DFT results

Crystal  Space group  measured  Functional  Result
monoclinic WBi3O7  C2  -  r2SCAN+U shifted to the HSE06 gap  computed absorption onset relative to the band gap 0.14 eV; lowest photon energy with direct absorption coefficient α_dir ≥ 10 μm⁻¹ 2.24 eV; α_direct at λ = 589 nm 7.2 per μm; limiting efficiency of a 0.5-micrometre-thick solar cell based on the direct absorption spectrum 25.1 %
tetragonal Ni3Mn  I4/mmm  -  r2SCAN  ΔE_f -0.13 eV atom⁻¹
tetragonal RhEuGe3  I4mm  bulk modulus = 73 GPa (powder, synchrotron XRD in helium)  r2SCAN  incompressibility 96 GPa
tetragonal Bi8Ni3Sr4  P-4m2  -  r2SCAN+rVV10  abs. cross section per particle volume (small sphere in water, 400–700 nm) 30 μm²/μm³; abs. cross section per particle volume (small sphere in water, 700–1350 nm) 5.5 μm²/μm³
trigonal BiZn2CaSb  P3m1  -  r2SCAN+rVV10  ε_2^inter(3 eV) 30; ε_2^inter(5 eV) 8.7
orthorhombic Ru5MnHf6  Immm  -  r2SCAN  ε_2^inter(0.5 eV) 17; ε_2^inter(0.75 eV) 9.1; ε_2^inter(1 eV) 11; ε_2^inter(1.25 eV) 17; ε_2^inter(1.5 eV) 20; ε_2^inter(2 eV) 26
cubic PdLaF6  Fm-3m  -  r2SCAN  electric field gradient V_zz at La 9.96 ×10²¹ V/m²; EFG asymmetry parameter η at the La site 0.00; magnitude of C_Q(La) 49.6 MHz; highest La NQR frequency 10.6 MHz; electric field gradient V_zz at F 19.3 ×10²¹ V/m²; EFG asymmetry parameter η at the F site 0.00
monoclinic Ir7Sc3P4  C2/m  -  r2SCAN  ε_2^inter(0.5 eV) 36; ε_2^inter(0.75 eV) 24; ε_2^inter(1 eV) 20; ε_2^inter(1.25 eV) 21; ε_2^inter(1.5 eV) 22; ε_2^inter(2 eV) 21
monoclinic MgRbAsS3  P21/m  -  r2SCAN+rVV10  mean atoms-in-molecules (AIM) charge on Rb 0.83 e; mean atoms-in-molecules (AIM) charge on Mg 1.66 e; mean atoms-in-molecules (AIM) charge on As 0.90 e; mean atoms-in-molecules (AIM) charge on S -1.13 e
orthorhombic Al9Ni3Ca2  Cmcm  -  r2SCAN  mean atoms-in-molecules (AIM) charge on Ca 1.22 e; mean atoms-in-molecules (AIM) charge on Ni -3.10 e; mean atoms-in-molecules (AIM) charge on Al 0.76 e
tetragonal GaFePt2  P4/mmm  -  r2SCAN  Pt 5d projected DOS at the Fermi level (states/eV per Pt atom) 0.26; Fe 3d projected DOS at the Fermi level (states/eV per Fe atom) 1.01; Ga 4s projected DOS at the Fermi level (states/eV per Ga atom) 0.11; Ga 4p projected DOS at the Fermi level (states/eV per Ga atom) 0.15
rhombohedral RuRbF6  R-3m  -  r2SCAN  4p orbital population per Rb atom (occupied states) 6.0; occupied Rb 4p band center relative to the valence band maximum -7.22 eV; 4d orbital population per Ru atom (occupied states) 5.2; occupied Ru 4d band center relative to the valence band maximum -4.09 eV; 2p orbital population per F atom (occupied states) 5.5; occupied F 2p band center relative to the valence band maximum -2.78 eV